Simulation summary

crystal  space group  case  measured  functional  remark  result
FePd  P-6m2  -  -  PBEsol  -  lowest optical phonon at the zone centre (negative if imaginary) 126.5 cm⁻¹
O8Ti3V  Cm  under biaxial strain of -1.5% in the (001) plane  -  PBE  -  lattice constant a 12.10 Å; lattice constant b 3.706 Å; lattice constant c 6.678 Å; density 3.736 g/cm³; mean distance to the nearest neighbour 1.836 Å; shortest distance from V to its first shell of neighbours 1.664 Å
N2W  P63/mmc  uniaxially strained by +2.4% along [0001]  unstrained N2W (phase not stated): density = 7.7 g/cm³ (298 K)  PBE  -  lattice constant a 2.917 Å; lattice constant c 7.982 Å; density 11.96 g/cm³; mean distance to the nearest neighbour 1.658 Å; shortest distance from W to its first shell of neighbours 2.116 Å; longest distance from W to its first shell of neighbours 2.116 Å
HfO8Ti2Zr  C222  -  -  PBEsol  doubtful: it includes the strain energy of another functional's geometry  energy of formation -3.28 eV per atom
B2 LiMg  Pm-3m  -  -  WC  without LO-TO splitting  top optical phonon 320 cm⁻¹
Ni  -  -  saturation moment per atom = 0.616 μB (near 0 K)  revPBE  -  net moment 0.63 μB per atom
AlBN2  P-4m2  -  -  PBE+D3(BJ)  -  mean electron mass 0.42 electron masses
orthorhombic tridymite (O2Si)  C2221  -  O2Si (P42/mnm): optical gap = 8.75 eV (single crystal, 290 K, optical absorption threshold)  PBE0@PBE  -  computed smallest direct gap 8.273 eV